Simulation summary

DFT-r2SCAN run on Nb5Se4 [I4/m], (110) in-plane biaxial strain of +3% finished: lattice constant c = 3.552 Å, density = 7.321 g/cm³, mean distance to the nearest neighbour = 2.659 Å, shortest distance from Se to its first shell of neighbours = 2.632 Å, longest distance from Se to its first shell of neighbours = 2.912 Å, strain normal to the (110) plane = -2.134 %; vs measured: unstrained Nb5Se4 (I4/m): c = 3.452 Å (298 K, powder X-ray diffraction)
DFT-r2SCAN run on Ti6O [P-31c], (10-10) in-plane biaxial strain of +2.4% finished: lattice constant c = 9.689 Å, density = 4.601 g/cm³, mean distance to the nearest neighbour = 2.105 Å, shortest distance from Ti to its first shell of neighbours = 2.096 Å, longest distance from Ti to its first shell of neighbours = 2.120 Å, strain normal to the (10-10) plane = -2.432 %; vs measured: unstrained Ti6O (P-31c): a = 5.14, c = 9.48 Å (diffraction)